PBEsol gives neutral interstitial gallium (Gaᵢ) in Ga₆NAs₄Sb [Cm] (36-atom supercell, elemental reference states) a formation energy of 0.56 eV.
HSE03 gives the (101) surface plane of TiV₃ [P4/nmm] (8.7 Å slab) a WF of 3.64 eV.
Experimentally, undoped Ta2O5 (phase not stated) has a band gap of 3.9 eV. PBEsol gives Mn substituting for Ta in Ta2O5 [Pmmn] (12.5% Mn) (remark: doubtful) a calculated widest band gap in the vicinity of the Fermi level of 0.630 eV.
As measured, GeO2 (P42/mnm) has a = 4.396 Å (298 K, X-ray powder diffraction). HSE06 predicts that rutile germanium oxide [P4₂/mnm] has an a of 4.409 Å and a unit-cell parameter c of 2.862 Å.
r²SCANh gives oxygen-site phosphorus (P_O) (site 2 of 3) in Ba₂WO₃F₄ [Cc] (1 out of 12) a calculated widest band gap in the vicinity of the Fermi level of 1.588 eV, a calculated gap between the highest occupied and lowest unoccupied levels of 1.588 eV, a net spin magnetization integrated over the cell of 1 Bohr magnetons and a largest local magnetic moment (spin contribution) of 0.471 Bohr magnetons.
PET-OMat-S (machine-learned potential) gives SnGe₃Si₉C [Cm] a V/N of 20.1 Å^3/atom.
PBEsol predicts that copper-site silver (Ag_Cu) (next to 3 Cu and 9 Pt) in Pt₂Cu [P3m1] (1 out of 12) has a density of electronic states g(E) within roughly 0.4 eV on either side of the Fermi level of 0.833 states/eV per atom.
optB88-vdW gives a neutral vacant selenium site (Va_Se) (next to 2 Mo and 1 Nb) in a sheet of NbMoSe₄ (36-atom host supercell) a WF of 5.41 eV.
WC predicts that the (100) surface plane of Mg₈Bi [I4/mmm] (9.7 Å slab) has a density of electronic states g(E) within roughly 0.2 eV on either side of the Fermi level of 0.438 states/eV per atom.
PET-OMat-S (machine-learned potential) gives a neutral silicon-on-selenium antisite (Si_Se) (site 2 of 2) in Y₄SiSe₃ [I4/mmm] (32-atom supercell, elemental reference states) a formation energy of 1.76 eV.
WC predicts that the (110) surface plane of SrPtIn₄ [Cmcm] (8.8 Å slab) has a calculated band gap of 0.00 eV.
mBEEF gives the (100) surface plane of LaNiAs₂ [P4/nmm] (4.0 Å slab) a density of electronic states g(E) within roughly 0.2 eV on either side of the Fermi level of 0.451 states/eV per atom.
rev-vdW-DF2 gives Ta4Nb3 [P6/mmm] a density of electronic states g(E) within roughly 0.4 eV on either side of the Fermi level of 1.006 states/eV per atom.
SevenNet-l3i5 (machine-learned potential) gives calcium-site lanthanum (La_Ca) in CaCo₅ [P6/mmm] (1 out of 6) a substitution energy of -0.58 eV.
LDA predicts that the (001) surface plane of RuBiO₄ [P2₁/c] (3.7 Å slab) (remark: doubtful: it includes the strain energy of another functional's geometry) has a specific surface energy of 0.90 J/m^2.
HISS gives the (112̄0) surface plane of ordered ZnS₀.₂₅Se₀.₇₅ [P3m1] (5.9 Å slab) a calculated band gap of 3.81 eV.
SevenNet-l3i5 (machine-learned potential) predicts that Al₂Si₂O₇ [P2₁/c] has a V/N of 10.7 Å^3/atom.
PBEsol predicts that Gd₃Ag₃Si₂Ge [P6̄2m] has a magnetic moment of 2.35 μ_B/atom.
LDA predicts that the (010) surface plane of Sc₂CoSiGe [C2/m] (3.9 Å slab) (remark: doubtful: it includes the strain energy of another functional's geometry) has a specific surface energy of 2.10 J/m^2.
r²SCAN+D3(BJ)-ATM gives ordered MoS₁.₅Te₀.₅ [C2/m] an enthalpy of formation of -0.85 eV atom⁻¹.
r²SCAN+SOC predicts that the (010) surface plane of Hf₂ZrCN₂ [Immm] (11.4 Å slab) has a WF of 2.40 eV.
PBEsol predicts that the (110) surface plane of Co₄PdAl₅ [P4/mmm] (6.0 Å slab) has a density of electronic states g(E) within roughly 0.2 eV on either side of the Fermi level of 0.766 states/eV per atom, a spin polarization near the Fermi level of -10.08 % and a largest local magnetic moment (spin contribution) of 0.512 Bohr magnetons.
r2SCAN predicts that palladium-site silver (Ag_Pd) in MgScPd₄Ga₂ [P4/mmm] (1 out of 16) has a substitution energy of 1.25 eV.
HSE06 gives the (101̄0) surface plane of LaPd₂Ga [P6₃/mmc] (7.6 Å slab) a calculated band gap of 0.00 eV.
r2SCAN gives VTaNbC₃ [P3m1] an a of 3.103 Å and a unit-cell parameter c of 15.06 Å.
PBEsol gives W₂Ta₅Mo [P4/mmm] (remark: doubtful) an index of refraction at 589 nm of 2.742.
WC gives a neutral Cl interstitial in MgH6Cu3O6Cl2 [P-3m1] (36-atom cell) a net spin magnetization integrated over the cell of 5 Bohr magnetons and a largest local magnetic moment (spin contribution) of 0.513 Bohr magnetons.
r2SCAN predicts that aluminum-site tin (Sn_Al) (15-fold site) in Fe₃Al₂Si₃ [P1̄] (1 out of 8) (remark: doubtful) has an a of 4.588 Å, a b-axis lattice constant of 6.320 Å, a unit-cell parameter c of 7.467 Å, a mean dopant–neighbour distance over the 15 closest atoms of 2.836 Å and a volumetric strain based on volume per atom of 2.251 %.
r²SCAN+rVV10 predicts that SrCuMnSe₃ [Cmcm] has a density of electronic states g(E) within roughly 0.4 eV on either side of the Fermi level of 0.433 states/eV per atom, a spin polarization near the Fermi level of 72.74 % and a largest local magnetic moment (spin contribution) of 4.241 Bohr magnetons.
LDA predicts that the (001) surface of HfPdAu2 [Pmmn] (5.0 Å film) (remark: doubtful: it includes the strain energy of another functional's geometry) has a specific surface energy of 1.71 J/m^2.
Experiment gives Ga (Cmce) a mean surface energy of 0.77 J/m² (293 K). PBEsol+D3 gives the (110) surface plane of body-centered tetragonal gallium (14.0 Å slab) (remark: doubtful: it includes the strain energy of another functional's geometry) a specific surface energy of 0.93 J/m^2.
HSE06 predicts that a neutral vacant oxygen site (Va_O) (next to 1 Pb and 1 Ti) in Ba₃Ti₂PbO₉ [P3̄m1] (30-atom host supercell) has a calculated widest band gap in the vicinity of the Fermi level of 3.350 eV and a calculated gap between the highest occupied and lowest unoccupied levels of 3.350 eV.